DFT results

When K2RuO4 (C2/m) is calculated with r2SCAN, the enthalpy of formation is -1.48 eV/atom.

When Ag1 K3 S4 Sn1 (P21, monoclinic) is calculated with r2SCAN, the cell volume per atom is 29.3 Å³ per atom.

When orthorhombic NaCaSb (#62) is calculated with HSE06, the calculated band gap is 1.72 eV.

We ran r²SCAN+rVV10 on rhombohedral Ba<sub>2</sub>CuO<sub>2</sub>Br (#160) and found that its total magnetic moment per atom is 0.00 μB per atom.

We ran HSE06 on orthorhombic K<sub>3</sub>Cu<sub>2</sub>O<sub>4</sub> (#63) and found that its cell volume per atom is 16.7 Å³ per atom.

When rhombohedral CsSbF<sub>6</sub> (cesium hexafluoroantimonate) (#160) is calculated with PBE, the enthalpy of formation is -2.53 eV/atom.

We ran HSE06 on NaZnP (F-43m) and found that its total magnetic moment per atom is 0.00 μB per atom.

We ran r²SCAN+rVV10 on orthorhombic B<sub>2</sub>TeSe<sub>2</sub> (#63) and found that its total magnetic moment per atom is 0.00 μB per atom.

We ran r2SCAN on rhombohedral Sr<sub>4</sub>Ni<sub>2</sub>O<sub>3</sub>(AsO<sub>4</sub>)<sub>2</sub> (#166) and found that its calculated band gap is 2.24 eV.

When KRh2Ge2 (I4/mmm) is calculated with r2SCAN, the mass per unit volume is 6.36 g/cm³, the cohesion energy is 4.40 eV/atom and the electronic density of states at the Fermi level N(E<sub>F</sub>) is 0.35 per eV per atom.

When monoclinic B<sub>14</sub>Se<sub>2</sub>S<sub>3</sub> (#8) is calculated with r²SCAN+rVV10, the enthalpy of formation is -0.24 eV/atom.

We ran HSE06 on tetragonal LiHoO<sub>2</sub> (#141) (remark: 4f levels left out) and found that its calculated band gap is 5.86 eV.

When rhombohedral Ba<sub>3</sub>GaSiH<sub>5</sub> (#160) is calculated with HSE06, the calculated minimum direct energy gap is 1.50 eV.

When HfAuGa (F-43m) is calculated with r2SCAN, the enthalpy of formation is -0.58 eV/atom.

When Nd2CrO4 (I4/mmm) is calculated with r2SCAN, the mass per unit volume is 6.88 g/cm³ and the energy above the convex hull of competing phases is 74 meV/atom.

We ran r²SCAN+U fit to orders on monoclinic Ca<sub>2</sub>Mn<sub>3</sub>O<sub>8</sub> (#12) (transition: Curie) and found that its θ<sub>CW</sub> (fit to energies of magnetic configurations) is 32 K, its magnon bandwidth from energy mapping is 13 meV and its spin stiffness D (fit to magnetic orderings) is 4 meV Å². As measured, it has a Curie-Weiss temperature of -150.5 K (by magnetic susceptibility, on a polycrystal).

When orthorhombic CsEuNb<sub>2</sub>O<sub>7</sub> (#25) is calculated with r2SCAN, the mass per unit volume is 5.65 g/cm³, the energy above the convex hull of competing phases is 52 meV/atom, the cohesion energy is 6.15 eV/atom and the electronic density of states at the Fermi level N(E<sub>F</sub>) is 0.12 per eV per atom.

When orthorhombic Bi<sub>2</sub>WO<sub>6</sub> (BWO) (#41) is calculated with HSE06, the calculated minimum direct energy gap is 3.22 eV.

When trigonal CaMnNi<sub>2</sub>P<sub>2</sub> (#164) is calculated with r2SCAN, the mass per unit volume is 5.15 g/cm³, the cohesion energy is 4.38 eV/atom and the electronic density of states at the Fermi level N(E<sub>F</sub>) is 0.42 per eV per atom.

We ran r2SCAN on triclinic Y<sub>4</sub>MnFe<sub>3</sub>O<sub>12</sub> (#2) and found that its highest magnetic moment on any atom is 3.80 μB, its saturation magnetisation μ_0M_s is 0.05 T and its FM stabilisation energy against the most favourable competing order is -201 meV per magnetic atom.

When Fr4RbAu5 (P4/m) is calculated with HSEsol, the calculated minimum direct energy gap is 1.74 eV, the mass per unit volume is 8.63 g/cm³ and the energy above the convex hull of competing phases is 51 meV/atom.

When tetragonal ThScSi (#139) is calculated with r2SCAN, the mass per unit volume is 7.00 g/cm³, the energy above the convex hull of competing phases is 24 meV/atom, the cohesion energy is 5.51 eV/atom and the electronic density of states at the Fermi level N(E<sub>F</sub>) is 0.70 per eV per atom.

We ran r2SCAN on cubic Ni<sub>3</sub>MoTe<sub>4</sub> (#215) and found that its enthalpy of formation is -0.18 eV/atom.

We ran r2SCAN on Gd4Ni3Os3Ga2 (C2/m) and found that its cell volume per atom is 17.1 Å³ per atom.